In2GaTe2S2 (Pm), +3% uniaxial strain along [100] by PBE+D3(BJ) → longest Ga bond length in the first coordination shell 3.130 Å, mean lateral strain ε_lat -0.768 %
HfTiS2Se2, sheet, +2.4% uniaxial strain along a shortest lattice vector, other dimensions held by DFT (r2SCAN) → energy relative to the unstrained structure 4.890 meV/atom, in-plane uniaxial stress (+ tensile, − compressive) 1.809 N/m
L12 Cu3Au (Pm-3m) by PET-MAD-S 1.6 (machine-learned potential) → B0 131 GPa [expt.: bulk modulus 152 GPa]
orthorhombic TiSnSr2O6 (Pmm2) by DFT-PBE → E_form -2.66 eV atom⁻¹
monoclinic Ru2Pt2GeSi3 (Pm), (001) biaxial strain, ε∥ = +3%, ε⊥ = 0 by DFT-PBEsol (remark: doubtful) → electronic density of states near the Fermi level (within about 0.2 eV) 0.167 states/eV per atom
tetragonal PtLi2F6 (P4_2/mnm), (001) biaxial strain, ε∥ = +3%, ε⊥ = 0 by mBJ (remark: doubtful) → average electron effective mass 3.36 mₑ
chalcopyrite ZnSiAs2 (I-42d) by DFT-PBEsol → unit-cell edge length a 5.594 Å, c lattice constant 10.93 Å, crystallographic density Dx 4.725 g/cc, avg. NN distance rNN 2.387 Å [expt.: a = 5.606 Å, density 4.7 g/cm³ (chalcopyrite)]
monoclinic ordered Ge1.5Si1.5N4 (C2) by DFT-PBEsol → theoretical smallest direct gap 2.805 eV
cubic Y3SiN4Br (P-43m), +4.5% shear deformation between [110] and [001] by DFT-PBE → energy relative to the unstrained structure 5.177 meV/atom, σ_shear 2.269 GPa
CdSnO2 (P4/nmm) by rev-vdW-DF2 (remark: doubtful) → c lattice constant 8.011 Å
hexagonal TiSiC2 (P6_3mc), -0.8% isotropic strain within the (11-20) plane by DFT-PBE (remark: doubtful) → ⟨ε∞⟩ 12.72, polarization-averaged long-wavelength refractive index 3.566
rhombohedral Pd5SiSn (R3m) by PET-MAD-S 1.6 (machine-learned potential) → wavenumber of the lowest-lying optical phonon at the Brillouin zone centre (negative if imaginary) 74.78 cm-1
Mo6PtNi (P4/mmm) by SevenNet-0 (machine-learned potential) (remark: doubtful: it relaxed to a cell whose proportions differ from the given one's by over 8%) → volume 15.3 A^3/atom
cubic CsSnBr3 (Pm-3m) by SCAN → volume 39.6 A^3/atom
trigonal CrMo4Zr3N8 (P3m1), -0.8% [0001] uniaxial strain by DFT-PBEsol (remark: doubtful) → mean lateral strain ε_lat 0.244 %
monoclinic ordered Mg0.375Zn0.625O (Cm) by DFT-PBE → crystallographic density Dx 4.254 g/cc, avg. NN distance rNN 1.967 Å, unit-cell edge length a 7.913 Å, b-axis lattice constant 7.937 Å, c lattice constant 6.561 Å, β (conventional cell) 90.01 °
ZnWO4 (P2/c), -0.5% biaxial strain in the (001) plane by DFT-PBEsol → average electron effective mass 1.36 mₑ
monoclinic NiRuSi2 (P2_1), -1.2% isotropic strain within the (001) plane by DFT-PBEsol → longest Ni bond length in the first coordination shell 2.848 Å, perpendicular strain ε⊥ along the (001) normal 1.171 %
trigonal Al6PN5 (P31m) by PET-OMAD-S (machine-learned potential) → B0 167 GPa
orthorhombic ordered Ge0.125Si0.875 (Cmm2) by Tersoff (force field) → volume 21.6 A^3/atom
AgCuCd (Imma) by MACE-MPA-0 (machine-learned potential) → B0 77 GPa
rhombohedral Si2C3 (R3m), at a pressure of 1.5 GPa by r2SCAN+rVV10 (remark: doubtful: the cell's symmetry or starting geometry may have kept it from a lower structure) → electronic density of states near the Fermi level (within about 0.2 eV) 0.172 states/eV per atom
tetragonal VLiH4 (I4_1md) by DFT-PBE (remark: not the ground state; doubtful: it includes the strain energy of another functional's geometry) → E_form 0.03 eV atom⁻¹
PbGe2C (R3m), on the lattice of SnGe2C by AM05 → theoretical band gap Eg 0.00 eV
tetragonal Sn2Au (I4/mmm) by TPSS → electronic density of states near the Fermi level (within about 0.2 eV) 0.348 states/eV per atom, mean Fermi velocity ⟨vF⟩ 9.730 10⁵ m/s
monoclinic InSc2Y3N6 (Pm) by PET-MAD-S 1.6+D3(BJ) (machine-learned potential) → E_form -1.78 eV atom⁻¹
GaBNP (P-6m2), +1% biaxial strain in the (0001) plane by PET-OMat-S+D3(BJ) (machine-learned potential) → wavenumber of the lowest-lying optical phonon at the Brillouin zone centre (negative if imaginary) -58.88 cm-1
tetragonal Cd2ZnBaO4 (P4/mmm) by MACE-MPA-0 (machine-learned potential) (remark: without LO-TO splitting) → highest Γ-point phonon frequency 556 cm-1
tetragonal NbZrBa2O6 (P4/mmm) by SevenNet-0 (machine-learned potential) (remark: without LO-TO splitting) → highest Γ-point phonon frequency 594 cm-1
cubic Laves phase Al2La (Fd-3m), at a pressure of 3 GPa by DFT-PBEsol (remark: without LO-TO splitting) → highest Γ-point phonon frequency 351 cm-1
Sr2NbSnO6 (P4/mmm) by DFT-PBEsol → E_form -2.58 eV atom⁻¹
buetschliite (CaK2C2O6), -3% isotropic strain within the (10-10) plane by MACE-MPA-0 (machine-learned potential) → energy relative to the unstrained structure 7.283 meV/atom, average in-plane normal stress (+ tensile, − compressive) -2.803 GPa